## B2 TiPt [Pm$\bar{3}$m]
DFT (LDA) results
volume: 15.1 Å^3/atom
experimental value: volume 16.26 Å³/atom (diffraction)

## Pb3 S1 Te2 [Immm], +3% biaxial strain in the (010) plane
DFT-PBEsol results
volume: 32.5 Å^3/atom

## D0a NbPt$_3$, -0.5% biaxial strain in the (100) plane
DFT-r2SCAN results
volume: 15.6 Å^3/atom
experimental value: unstrained NbPt3 (P21/m): volume 15.35 Å³/atom (diffraction)

## Zr2Ti2C3 [C2/m]
DFT-r2SCAN results
volume: 13.4 Å^3/atom

## Sr4Al5La [P4/mmm]
DFT-PBEsol results
volume: 28.8 Å^3/atom

## N5 Nb2 V3 [P$\bar{6}$m2]
PET-OMat-S (machine-learned potential) results
volume: 9.7 Å^3/atom

## Fe1 Pt3 [I4/mmm]
DFT (LDA) results
volume: 14.0 Å^3/atom
experimental value: Fe1 Pt3 (Pm-3m): volume 14.42 Å³/atom (diffraction)

## Mg1 Ni2 Te3 [P6$_3$22], +0.8% biaxial strain in the (0001) plane
HISS results
volume: 20.5 Å^3/atom

## C4H4As8 [P21/c]
rVV10 results
volume: 18.5 Å^3/atom

## Cu2 Na1 Se4 V1 [P$\bar{4}$2m]
DFT-HSE06 results
volume: 28.5 Å^3/atom

## Cd1 Cu2 Se2 Si1 Te2 [Fmm2], -0.75% biaxial strain in the (100) plane
PET-OMAD-S (machine-learned potential) results
volume: 24.4 Å^3/atom

## Al3 Co1 Cu8 Ti4 [P4/mmm], -1.6% biaxial strain in the (001) plane
EAM (force field) results
remark: doubtful: it relaxed to a cell whose proportions differ from the given one's by over 8%
volume: 14.3 Å^3/atom